| crystal | symmetry | case | theory | result | measured |
|---|---|---|---|---|---|
| orthorhombic Ga<sub>4</sub>Sb<sub>3</sub>As | Pmn2<sub>1</sub> | start: r²SCAN | GW (G0W0@r²SCAN) | computed band gap 0.76 eV | GaAs0.25Sb0.75 (alloy, F-43m): band gap 0.68 eV (polycrystal, 300 K, optical) |
| orthorhombic barium ruthenate | Pna2<sub>1</sub> | - | r²SCAN+U | net magnetic moment 0.00 μB/atom | BaRuO3 (3C cubic perovskite, Pm-3m): saturation moment per atom 0.16 μB |